DFT results

WC predicts that Ag has a density of states within about 0.2 eV of the Fermi level of 0.275 states/eV per atom and a mean Fermi velocity of 13.87 10⁵ m/s.
LDA predicts that Li3Ga2 (R-3m) has a density of states within about 0.2 eV of the Fermi level of 0.182 states/eV per atom.
GGA-PBE predicts that BaFe2S3(110) (Cmcm, No. 63) (13.6 Å thick film) (remark: doubtful) has a density of states within about 0.2 eV of the Fermi level of 0.661 states/eV per atom.
optB88-vdW gives IrZr2(101) (I4/mcm, No. 140) (8.5 Å thick film) a density of states within about 0.2 eV of the Fermi level of 1.112 states/eV per atom.
GGA-PBE predicts that NiRuTa4(100) (I422, No. 97) (9.4 Å thick film) has a density of states within about 0.2 eV of the Fermi level of 1.153 states/eV per atom.
GGA-PBEsol predicts that L12 Fe3Pt has a density of states within about 0.2 eV of the Fermi level of 1.089 states/eV per atom, a mean Fermi velocity of 2.917 10⁵ m/s, a spin polarisation near the Fermi level of -63.37 % and a largest spin moment on one atom of 2.687 μB. Measurements on it find an ordered moment of 2.7 μB (for Fe).
GGA-PBE gives MnZn3 (P63/mmc) a density of states within about 0.2 eV of the Fermi level of 0.435 states/eV per atom, a spin polarisation near the Fermi level of -23.81 % and a largest spin moment on one atom of 3.257 μB. Experiment gives MnZn3 (α) an ordered moment of 2.5 μB (for Mn, neutron diffraction).
GGA-PBEsol predicts that MnZn(110) (Pm-3m, No. 221) (10.4 Å thick film) has a density of states within about 0.2 eV of the Fermi level of 0.778 states/eV per atom, a spin polarisation near the Fermi level of -54.49 % and a largest spin moment on one atom of 3.307 μB.
vdW-DF-cx predicts that a sheet of MoReS4 (Pm) (1 layer) has a density of states within about 0.2 eV of the Fermi level of 0.515 states/eV per atom.
GGA-PBEsol gives the (100) surface of TiMoGe2Si2 (C2) (4.2 Å film) a density of states within about 0.2 eV of the Fermi level of 0.488 states/eV per atom.
GGA-PBE gives the (100) surface of WGeSi (P4/nmm) (11.4 Å film) a density of states within about 0.2 eV of the Fermi level of 0.521 states/eV per atom.
GGA-PBE predicts that C3HfTa2 (P-3m1, No. 164) has a density of states within about 0.2 eV of the Fermi level of 0.278 states/eV per atom, a shear modulus (Hill average) of 215.2 GPa, a Young's modulus (Hill average) of 520.2 GPa, an elastic constant C11 of 572.6 GPa, an elastic constant C12 of 139.7 GPa and an elastic constant C13 of 178.0 GPa.